We ran SevenNet-0 (machine-learned potential) on GaAlO3 (I4/mcm) and found that its frequency of the lowest Γ-point optical mode (negative values denote imaginary frequencies) is -312.4 cm⁻¹. We ran PW91 on MnFePt6 (Fm-3m) and found that its magnetic moment per atom is 1.08 μB/atom. When Li6NBr3 (Fm-3m) (external pressure of 8 GPa) is calculated with HSE06@PBE, the calculated bandgap is 3.72 eV. We ran PBE0@PBE on an ultrathin sheet of ordered WSe1.75S0.25 and found that its calculated smallest direct gap is 2.808 eV. We ran PBEsol on BaSrTi2O6 (Cm) (-1.6% biaxial strain in the (010) plane) and found that its harmonic average of the effective mass of holes over crystal directions is 1.121 m₀, its ΔE vs. the undeformed cell is 6.749 meV per atom and its average in-plane stress (tensile positive) is -5.602 GPa. When Pb2AsPS6 (C2/m) is calculated with rSCAN, the density of states N(E) averaged over approximately E_F ± 0.2 eV is 0.365 states/eV per atom. When Mg2TlAlCl8 (Cmmm) (at 1 GPa) is calculated with PBEsol, the conduction-band effective mass is 0.55 m₀. We ran LAK on D88 pentavanadium trisilicide and found that its density of states N(E) averaged over approximately E_F ± 0.4 eV is 0.641 states/eV per atom, its spin polarisation of the electronic states near the Fermi level is 5.08 % and its largest atomic spin magnetic moment is 0.742 Bohr magnetons. When SrSm (R-3m) is calculated with MACE-MPA-0 (machine-learned potential) (remark: without LO-TO splitting), the maximum zone-center phonon frequency (no LO-TO splitting) is 85 cm⁻¹. We ran PBE on La3YMn4Ge4 (P4mm) and found that its volume per atom is 21.6 Å^3/atom. We ran PBEsol+D3 on zinc indium selenide (I-4) and found that its calculated smallest direct gap is 0.926 eV. In experiments on it, the smallest direct gap is 1.82 eV (thiogallate, 300 K, optical). When wurtzite aluminium nitride is calculated with GW (G₀W₀@PBE), the calculated bandgap is 5.80 eV. In the lab, it shows a band gap of 6.2 eV (wurtzite, 300 K, direct). We ran PBEsol on Rb4ZrSe4 (P-43m) (-1% isotropic strain within the (110) plane) and found that its volumetric mass density is 3.787 g/cc, its average nearest-neighbour interatomic distance is 2.939 angstrom, its minimum first-shell coordination distance d_min of Zr is 2.525 angstrom, its longest center-to-vertex distance in the Zr coordination polyhedron is 2.526 angstrom and its lattice strain Δd/d_0 of the (110) planes is 0.909 %. We ran rev-vdW-DF2 on copper disulphide (Cmcm) (external pressure of 20 GPa) and found that its volume per atom is 13.1 Å^3/atom. In experiments on CuS2 (P21) at ambient pressure, the volume is 15.50 Å³/atom (293 K, diffraction). We ran LDA on InScZnO4 (R3m) (uniaxial strain ∥ [11-20]: -1%) and found that its conduction-band effective mass is 0.27 m₀. We ran PBE on ordered In0.5Ga0.5N (P3m1) (uniaxial strain ∥ [11-20]: +2%) and found that its average transverse strain is -0.533 %. When alpha-Sn (Fd-3m) (+0.8% uniaxial strain along [001]) is calculated with PW91, the calculated bandgap is 0.00 eV. In experiments on unstrained Sn (Fd-3m), the band gap is 0 eV (at an unstated temperature). We ran HSE06@PBE on cubic perovskite lead metastannate (cell parameters taken from CaSnO3) and found that its calculated bandgap is 3.15 eV. In experiments on unstrained PbSnO3 (Fd-3m), the band gap is 2.8 eV (powder, UV-vis diffuse reflectance). We ran PBE on Li7TaO6 (R3) (+1.5% isotropic strain within the (0001) plane) and found that its calculated smallest direct gap is 4.626 eV. We ran EAM (force field) on Mo2Fe (Fmmm) (+2% uniaxial strain along [001]) and found that its ΔE vs. the undeformed cell is 4.511 meV per atom and its longitudinal stress in uniaxial tension (+) or compression (−) is 5.035 GPa. We ran r2SCAN+D3(BJ)-ATM on ordered Hf0.5Ti0.5O2 (Pmc21) and found that its ε_∞ (isotropic average) is 3.438 and its orientationally averaged refractive index in the long-wavelength limit is 1.854. When Hf0.5Ti0.5O2 (orthorhombic, Pbcn) is measured, the refractive index is 2.2 (film, at 550 nm, annealed, XPS Hf:Ti 0.38:0.62). We ran PBE on MgCdSn2O6 (R3) (+3% biaxial strain in the (0001) plane, other dimensions held) and found that its calculated bandgap is 1.20 eV. When stannous selenide (Pnma) is calculated with PBE, the calculated bandgap is 0.00 eV. In the lab, it shows a band gap of 0.9 eV (orthorhombic). We ran rSCAN on an ultrathin sheet of arsenious oxide and found that its E_vac − E_CBM is 1.82 eV.